Simulation summary

LDA (VWN) gives L10 NiPt [P4/mmm] a density of states N(E) averaged over approximately E_F ± 0.2 eV of 1.661 states/eV per atom, a mean magnitude of the group velocity on the Fermi surface of 3.031 10⁵ m/s, a spin polarization near the Fermi level of -47.29 % and a maximum spin magnetic moment on a single atom of 0.707 μ_B. In the lab, Ni0.5Pt0.5 (alloy, Fm-3m) shows an ordered moment of 0.28 μB (for Ni, magnetic diffuse neutron scattering).
DFT (PBE) predicts that Ru2TaTi [P4/mmm] (uniaxial strain ∥ [001]: +1%) has a density of states N(E) averaged over approximately E_F ± 0.2 eV of 0.822 states/eV per atom, a mean magnitude of the group velocity on the Fermi surface of 3.160 10⁵ m/s, a strain energy of 0.287 meV per atom and a uniaxial stress (tension positive) of 1.070 GPa.
DFT (PBEsol) gives Al2Ti [I4/mmm] a density of states N(E) averaged over approximately E_F ± 0.2 eV of 0.513 states/eV per atom, a mean magnitude of the group velocity on the Fermi surface of 4.469 10⁵ m/s, a direction-averaged ω_p of 4.693 eV, a bare in-plane plasma frequency ω_p,ab of 4.856 eV, an intraband plasma energy for polarisation parallel to the c axis of 4.349 eV and an orientation-averaged ρλ product of 12.77 10⁻¹⁶ Ω m².
RPBE gives RuTiP [P-62m] (at 2 gigapascals) a density of states N(E) averaged over approximately E_F ± 0.2 eV of 0.767 states/eV per atom.
DFT (LDA) gives In2Co3Te2 [R-3m] a density of states N(E) averaged over approximately E_F ± 0.2 eV of 1.086 states/eV per atom, a spin polarization near the Fermi level of -36.99 % and a maximum spin magnetic moment on a single atom of 0.428 μ_B.
DFT (r2SCAN) predicts that PbCuCoRe [F-43m] has a density of states N(E) averaged over approximately E_F ± 0.2 eV of 0.408 states/eV per atom, a mean magnitude of the group velocity on the Fermi surface of 4.276 10⁵ m/s, a spin polarization near the Fermi level of 68.50 % and a maximum spin magnetic moment on a single atom of 1.536 μ_B.
DFT (PBEsol) gives GePbCSn [R3m] a density of states N(E) averaged over approximately E_F ± 0.2 eV of 0.200 states/eV per atom and a mean magnitude of the group velocity on the Fermi surface of 4.953 10⁵ m/s.
DFT (r2SCAN) gives Zr2TiLi [Pmm2] (at 6 gigapascals) a density of states N(E) averaged over approximately E_F ± 0.2 eV of 1.176 states/eV per atom and a mean magnitude of the group velocity on the Fermi surface of 2.562 10⁵ m/s.